Simulation summary

formula	space group	system	experiment	method	volume per atom [Å3/atom]
Rh$_2$NiAl$_4$	R-3m, no. 166	-4.5% biaxial strain parallel to (0001)	-	SevenNet-l3i5 (machine-learned potential)	14.1
C6H4F8N2O6	P-1	+0.8% biaxial strain in the (100) plane	unstrained C6H4F8N2O6 (P-1): volume = 11.69 Å³/atom (293 K, diffraction)	r2SCAN+rVV10	10.3